Calculated properties

PET-OMAD-S (machine-learned potential) run on Mg4AgBi2Sb3 (Pm) finished: minimum optical phonon frequency ω_min at the Γ point (imaginary modes negative) = 26.19 cm-1
DFT-PBEsol run on KO₄Br (I4₁/a) finished: atomic volume = 17 A^3/atom; vs measured: KO4Br (Pnma): volume 16.50 Å³/atom (diffraction)
DFT-PBEsol run on MgZr₂O₅ (Cmcm), +1.5% (001) biaxial strain, out-of-plane dimension fixed finished: mean NN distance = 2.044 Å, shortest Mg nearest-neighbour distance = 2.032 Å, longest Mg bond length in the first coordination shell = 2.272 Å
revPBE+D3(BJ) run on KBa₄Bi₃O (I4/mcm) finished: theoretical smallest direct gap = 0.890 eV
PET-OMat-S (machine-learned potential) run on Ge₂Si (I4/mmm) finished: atomic volume = 19 A^3/atom
SevenNet-l3i5 (machine-learned potential) run on ordered HgS₀.₅Se₀.₅ (P6₃mc) (remark: without LO-TO splitting) finished: ω_max(Γ) = 236 cm-1
DFT (r2SCAN) run on TaSnS₂ (P6₃/mmc), +1% biaxial strain parallel to (0001) finished: a-axis lattice constant = 3.360 Å, cell parameter along the c axis = 17.46 Å, crystallographic density Dx = 7.078 g/cm³, mean NN distance = 2.564 Å, shortest S nearest-neighbour distance = 2.477 Å, longest S bond length in the first coordination shell = 2.477 Å; vs measured: unstrained TaSnS2 (P63/mmc): a = 3.305, c = 17.434 Å (295 K); unstrained TaSnS2 (P63/mmc): density 7.31 g/cm³ (density from cell, neutron powder diffraction)
DFT-PBEsol run on Sr2RuNbO6 (P4/mmm) finished: magnetic moment per atom = 0.1 μB/atom
AM05 run on Sr2ZrTiO6 (P4/mmm) finished: enthalpy of formation = -3.3 eV per atom
HSE06@PBE run on AlN (P6₃/mmc) finished: theoretical energy band gap = 2.9 eV; vs measured: AlN (2H, P63mc): band gap 6.2 eV (direct)
EAM (force field) run on NiPt (Imm2) finished: atomic volume = 13 A^3/atom
DFT-PBEsol run on H2CdO2, sheet, +1% biaxial strain in its plane finished: E_vac − E_CBM = 2.1 eV
DFT (LDA) run on Ba₃Ti₂SnO₉ (Pmm2) (remark: doubtful: it includes the strain energy of another functional's geometry) finished: enthalpy of formation = -3.1 eV per atom
DFT (r2SCAN) run on BaSnS3 (P63/mmc) finished: electron band mass = 0.68 m_e
PBE+D3(BJ) run on Ca₂Mg₂OF₆ (Pmmn), +2% (001) biaxial strain, out-of-plane dimension fixed finished: electron band mass = 0.50 m_e
MACE-MPA-0 (machine-learned potential) run on Zr₂Nb₃C₂N₃ (I4mm) finished: atomic volume = 12 A^3/atom